{"compound": "BN", "space_group": "F-43m", "system": "+2.4% uniaxial strain along [110]", "lab value": "BN (hexagonal (layered), P63/mmc): smallest direct gap 6.42 eV (film, 300 K, photocurrent excitation spectroscopy)", "method": "non-SCC DFTB (tight binding)", "calculated smallest direct gap [eV]": 8.329}
{"compound": "RbSn2P3O12", "space_group": "R-3", "method": "LDA", "calculated smallest direct gap [eV]": 3.667}
{"compound": "BiSbSe2Te", "system": "2D sheet, uniaxial ε = +1% along the shortest lattice translation", "method": "HSE06", "calculated smallest direct gap [eV]": 1.643}
{"compound": "Li4TaBiNb2O12", "space_group": "R3", "system": "-3% axial strain in the [0001] direction", "method": "PBE0@PBE", "calculated smallest direct gap [eV]": 4.551}
{"compound": "AlN", "lab value": "band gap 5.9 eV", "method": "r²SCAN+rVV10", "calculated smallest direct gap [eV]": 4.914}
{"compound": "Ba2TiO4", "space_group": "I4/mmm", "system": "constrained to the Ba2HfO4 lattice", "method": "HSE06", "calculated smallest direct gap [eV]": 3.283}
{"compound": "Sn5Ge3O8", "space_group": "Cm", "method": "vdW-DF-C09", "calculated smallest direct gap [eV]": 1.384}
{"compound": "SnSi3C4", "space_group": "Amm2", "method": "HSE06@PBE", "calculated smallest direct gap [eV]": 2.108}
{"compound": "Sn2STe", "system": "sheet, +2% biaxial strain in its plane", "method": "HSE06@PBE", "calculated smallest direct gap [eV]": 0.962}
{"compound": "cubic SrHfO3", "lab value": "SrHfO3 (Pnma): band gap 6.1 eV (film, spectroscopic ellipsometry)", "method": "GW (G₀W₀@PBE)", "calculated smallest direct gap [eV]": 5.850}
{"compound": "LiGaO2", "space_group": "Pna21", "lab value": "band gap 5.6 eV (powder, optical band gap)", "method": "HSE06@PBE", "calculated smallest direct gap [eV]": 4.818}
{"compound": "InCu7O4", "space_group": "P2/m", "method": "HSEsol", "calculated smallest direct gap [eV]": 1.502}
{"compound": "CdHgBr2I2", "space_group": "P-4m2", "method": "r²SCAN+D3(BJ)", "calculated smallest direct gap [eV]": 1.623}
{"compound": "HfGeSi4N8", "space_group": "Pm", "method": "HSE03", "calculated smallest direct gap [eV]": 3.992}
{"compound": "Mo2SSe3", "space_group": "P-3m1", "system": "(0001) biaxial strain, ε = +0.8%", "method": "HSE06@PBE", "calculated smallest direct gap [eV]": 1.809}
{"compound": "2H-WSe2", "space_group": "P63/mmc", "system": "-4.5% uniaxial strain along [0001]", "lab value": "unstrained WSe2 (2H, P63/mmc): smallest direct gap 1.73 eV", "method": "PBE+D3(BJ)", "calculated smallest direct gap [eV]": 1.441}
{"compound": "Sb2S3", "system": "2D sheet, ε_biax = +0.5% in plane", "method": "HSE06", "calculated smallest direct gap [eV]": 1.361}
{"compound": "Na2PtH6", "space_group": "Fm-3m", "system": "biaxially strained by +3% in the (001) plane, cell otherwise fixed", "method": "HSE06@PBE", "calculated smallest direct gap [eV]": 5.273}
{"compound": "ZrTiI8", "space_group": "C2", "method": "HSE06", "calculated smallest direct gap [eV]": 2.022}
{"compound": "Na2TaNbO6", "space_group": "P4/mmm", "system": "(001) biaxial strain, ε = -1.5%", "method": "PBE0@PBE", "calculated smallest direct gap [eV]": 4.653}
{"compound": "Li2SnWO6", "space_group": "P4/m", "system": "at 10 GPa", "method": "PBEsol", "calculated smallest direct gap [eV]": 2.657}
{"compound": "cubic pyrochlore Ca2Ta2O7", "system": "(111) biaxial strain, ε = -0.75%", "method": "HSE06@PBE", "calculated smallest direct gap [eV]": 4.311}
{"compound": "Ga2PAs", "space_group": "P3m1", "system": "applied [11-20]–[1-100] shear of +1.5%", "lab value": "GaP0.5As0.5 (alloy, F-43m): smallest direct gap 2.04 eV (polycrystal, 1e+17 carriers per cm³, 300 K, electroreflectance)", "method": "HSE06@PBE", "calculated smallest direct gap [eV]": 1.563}
{"compound": "In2Ga3AlN6", "space_group": "Cm", "method": "HSE06@PBE", "calculated smallest direct gap [eV]": 2.060}
{"compound": "BaSrZr2O6", "space_group": "Amm2", "system": "(100) biaxial strain, ε = -3%", "method": "HSE06@PBE", "calculated smallest direct gap [eV]": 5.346}
{"compound": "Si2CN4", "space_group": "Aea2", "system": "biaxially strained by +2.4% in the (001) plane, cell otherwise fixed", "method": "GFN1-xTB (tight binding)", "calculated smallest direct gap [eV]": 3.885}
{"compound": "rhombohedral YOF", "system": "(0001) biaxial strain, ε = -1.2%", "lab value": "unstrained YOF (R-3m): band gap 7.2 eV (powder)", "method": "PBEsol", "calculated smallest direct gap [eV]": 5.057}
{"compound": "YAgOS", "space_group": "I-4m2", "method": "HSE06", "calculated smallest direct gap [eV]": 2.270}
{"compound": "Cs2ZrCl3I3", "space_group": "R3m", "method": "HSE06@PBE", "calculated smallest direct gap [eV]": 3.337}
{"compound": "Bi2Te2Se", "space_group": "R-3m", "system": "(0001) biaxial strain, ε = -4.5%", "lab value": "unstrained Bi2Te2Se (kawazulite, rhombohedral tetradymite-type, R-3m): band gap 0.28 eV (295 K, infrared transmission)", "method": "HSEsol", "calculated smallest direct gap [eV]": 0.702}
{"compound": "Hf2ZrSnSe8", "space_group": "I-42m", "method": "HSE06@PBE", "calculated smallest direct gap [eV]": 1.690}
{"compound": "InN", "system": "(0001) biaxial strain, ε = -0.75%", "lab value": "unstrained InN (wurtzite, P63mc): band gap 0.69 eV (0 K)", "method": "HSE06", "calculated smallest direct gap [eV]": 0.730}